formula	space group	system	method	remark	result	lab value
ordered Si0.5Ge0.375Sn0.125	P3m1, trigonal	phosphorus replacing germanium (P_Ge) (site 1 of 3), 1 in 12	DFT-PBEsol	-	density of states N(E) averaged over approximately EF ± 0.4 eV 0.181 states/eV per atom	-
Al (aluminum)	-	-	DFT-PBEsol	-	V/N 16.2 Å³ per atom	volume 16.60 Å³/atom (diffraction)
LaYO2I2	Imma	-	PBE+D3(BJ)	-	bulk elastic modulus 34 GPa	-
PbPTe3	R-3, rhombohedral	-	HSE06@PBE	-	computed minimum vertical band gap 1.499 eV	-
CuP2 (copper diphosphide)	P21/c, monoclinic	neutral copper self-interstitial (Cu_i), 24-atom cell, P-rich	DFT (LDA)	doubtful: it includes the strain energy of another functional's geometry	E_f 1.72 eV	-
TaNbVN3	P-6, hexagonal	sulfur replacing nitrogen (S_N), 11.1% S	r²SCAN+rVV10	-	density of states N(E) averaged over approximately EF ± 0.4 eV 0.321 states/eV per atom	-
LuVS6	Pm, monoclinic	sheet, 1 layer	vdW-DF-C09	-	ΔEf -1.06 eV atom⁻¹	-
SrMg2CO	P3m1, trigonal	-	DFT-PBEsol	-	cell length a 3.735 Å; unit-cell parameter c 6.405 Å; crystal density 3.524 g/cm³; mean distance to the closest neighbouring atom 2.316 Å; min. internuclear distance 2.226 Å	-